1. Ti2VAg (P42/mmc): HISS (remark: without LO-TO splitting) highest-frequency Γ mode without LO–TO splitting 343 cm⁻¹
2. GeC2N4 (Pn-3m): vdW-DF3-opt2 (remark: without LO-TO splitting) highest-frequency Γ mode without LO–TO splitting 2431 cm⁻¹
3. Ta3W2Ti (P3m1): GGA-PBEsol (remark: without LO-TO splitting) highest-frequency Γ mode without LO–TO splitting 254 cm⁻¹
4. TiBiS2 (P-6m2): PET-OMat-S (machine-learned potential) (remark: without LO-TO splitting) highest-frequency Γ mode without LO–TO splitting 373 cm⁻¹
5. FeGe2 (I4/mcm), +0.8% biaxial strain in the (110) plane: GGA-PBEsol (remark: without LO-TO splitting) highest-frequency Γ mode without LO–TO splitting 300 cm⁻¹
6. BaGeP2S8 (C2/m): MACE-MPA-0 (machine-learned potential) (remark: without LO-TO splitting) highest-frequency Γ mode without LO–TO splitting 504 cm⁻¹
7. montroydite (HgO), +2% biaxial strain in the (001) plane: rVV10 (remark: without LO-TO splitting) highest-frequency Γ mode without LO–TO splitting 539 cm⁻¹
8. NaCl-type GaN, -1% biaxial strain in the (111) plane: r²SCAN (remark: without LO-TO splitting) highest-frequency Γ mode without LO–TO splitting 277 cm⁻¹ [expt.: unstrained GaN (F-43m): highest zone-centre phonon = 552 cm⁻¹]
9. Ir2MgAl (P4/mmm): GGA-PBEsol (remark: without LO-TO splitting) highest-frequency Γ mode without LO–TO splitting 388 cm⁻¹
10. A15 V3Sn, -1% uniaxial strain along [110]: PET-MAD-S 1.6 (machine-learned potential) (remark: without LO-TO splitting) highest-frequency Γ mode without LO–TO splitting 265 cm⁻¹
11. NaAg4Br5 (I4/mmm): GGA-PBEsol (remark: without LO-TO splitting) highest-frequency Γ mode without LO–TO splitting 180 cm⁻¹
12. RbMgAuS2 (Cmme): r²SCAN (remark: without LO-TO splitting) highest-frequency Γ mode without LO–TO splitting 376 cm⁻¹
13. Sn2PbSi5 (P-42m), on the lattice of Sn2GeSi5: HSE (remark: without LO-TO splitting) highest-frequency Γ mode without LO–TO splitting 484 cm⁻¹
14. ScGa2 (Cmcm): r²SCAN (remark: without LO-TO splitting) highest-frequency Γ mode without LO–TO splitting 275 cm⁻¹
15. YPd2Ge2 (I4/mmm): GAM (remark: without LO-TO splitting) highest-frequency Γ mode without LO–TO splitting 260 cm⁻¹
16. Sc2RuNi (P4/mmm): vdW-DF-cx (remark: without LO-TO splitting) highest-frequency Γ mode without LO–TO splitting 326 cm⁻¹
17. FeRhCoSi (F-43m), -1% uniaxial strain along [001]: GGA-PBEsol (remark: without LO-TO splitting) highest-frequency Γ mode without LO–TO splitting 292 cm⁻¹
18. ReAlGe (P4/nmm): PET-OMAD-S (machine-learned potential) (remark: without LO-TO splitting) highest-frequency Γ mode without LO–TO splitting 403 cm⁻¹
19. RbMgAuSe2 (P2/c), on the lattice of KMgAuSe2: r²SCAN (remark: without LO-TO splitting) highest-frequency Γ mode without LO–TO splitting 322 cm⁻¹
20. 2H-MoTe2 (P63/mmc): rVV10 (remark: without LO-TO splitting) highest-frequency Γ mode without LO–TO splitting 273 cm⁻¹ [expt.: highest zone-centre phonon = 290 cm⁻¹ (micro-Raman)]
21. Ca4Cl3FAt4 (I-42m): rVV10 (remark: without LO-TO splitting) highest-frequency Γ mode without LO–TO splitting 282 cm⁻¹
22. Fr2RbH3 (I4/mmm): r²SCAN (remark: without LO-TO splitting) highest-frequency Γ mode without LO–TO splitting 634 cm⁻¹
23. Na2LiTaS4 (P-42m), +2% uniaxial strain along [100], other dimensions held: HSE (remark: without LO-TO splitting) highest-frequency Γ mode without LO–TO splitting 444 cm⁻¹
24. Cu2ZnSiS2Se2 (Fmm2), -2% biaxial strain in the (001) plane: GGA-PBEsol (remark: without LO-TO splitting) highest-frequency Γ mode without LO–TO splitting 466 cm⁻¹
25. Rb2NaGaI4 (P2/m), at 2 GPa: GGA-PBEsol (remark: without LO-TO splitting) highest-frequency Γ mode without LO–TO splitting 152 cm⁻¹
26. NaHI2 (I4/mcm): r²SCAN (remark: without LO-TO splitting) highest-frequency Γ mode without LO–TO splitting 756 cm⁻¹
27. BeTe (F-43m), +1.12% shear strain between [110] and [001]: GGA-PBEsol (remark: without LO-TO splitting) highest-frequency Γ mode without LO–TO splitting 475 cm⁻¹ [expt.: BeTe (F-43m): highest zone-centre phonon = 461 cm⁻¹ (film, Raman scattering)]
28. stannite Cu2ZnGeTe4, +0.75% uniaxial strain along [100]: GGA-PBEsol (remark: without LO-TO splitting) highest-frequency Γ mode without LO–TO splitting 220 cm⁻¹
29. LiHfNO (Pmmn): GGA-PBEsol (remark: without LO-TO splitting) highest-frequency Γ mode without LO–TO splitting 627 cm⁻¹
30. Pb5S4Te (R-3m), -1% biaxial strain in the (11-20) plane: GGA-PBEsol (remark: without LO-TO splitting) highest-frequency Γ mode without LO–TO splitting 230 cm⁻¹
31. Rb3TlCl4 (I4/mmm), +3% biaxial strain in the (100) plane: r²SCAN (remark: without LO-TO splitting) highest-frequency Γ mode without LO–TO splitting 139 cm⁻¹
32. Cu2IrZn (P4/mmm): PET-OMAD-S (machine-learned potential) (remark: without LO-TO splitting) highest-frequency Γ mode without LO–TO splitting 239 cm⁻¹